Task: estimate the PBEsol+D3 result for Ag2InGaO4 (P312) (remark: doubtful: it includes the strain energy of another functional's geometry).
Answer: energy relative to the P-3m1 order -28.47 meV/atom

Q: What does DFT (r2SCAN) give for α-Fe2O3 (R-3c) (at 10 GPa) (remark: doubtful: the run may have ended in a false, metastable or unconverged electronic or spin state)?
A: The lattice constant a is 4.731 Å, the lattice constant c is 13.02 Å, the density is 6.306 g/cm³, the mean distance to the nearest neighbour is 1.868 Å, the shortest distance from O to its first shell of neighbours is 1.868 Å and the longest distance from O to its first shell of neighbours is 1.937 Å.
In the lab, Fe2O3 (hematite, R-3c) at ambient pressure shows a density of 5.26 g/cm³ (from specific gravity). In the lab, Fe2O3 (rhombohedral, R-3c) at ambient pressure shows a = 5.033, c = 13.749 Å.

Q: What does DFT (PBEsol) give for KNaLiAg3P2 (R3m)?
A: The theoretical smallest direct gap is 0.472 eV.

Q: What does PET-OMat-S (machine-learned potential) give for MgAu2SiS4 (I-42m)?
A: The energy of formation is -0.49 eV per atom.

Task: estimate the DFT (r2SCAN) result for Ti2MoGe6 (C222) (+0.5% equibiaxial strain in (001)).
Answer: density of states within about 0.2 eV of the Fermi level 0.311 states/eV per atom, energy relative to the unstrained cell 0.773 meV/atom and mean in-plane stress, positive in tension 1.542 GPa

Task: estimate the DFT (PBEsol) result for LaAuGe (P63mc).
Answer: volume 23.0 Å³ per atom
As measured, LaAuGe (P63mc) has a volume of 23.45 Å³/atom (diffraction).

Task: estimate the SG4 result for VMo3 (Fm-3m) (external pressure of 2.5 GPa).
Answer: volume 14.6 Å³ per atom

Task: estimate the DFT (r2SCAN) result for Zr2CoSi2 (Immm).
Answer: density of states within about 0.2 eV of the Fermi level 0.553 states/eV per atom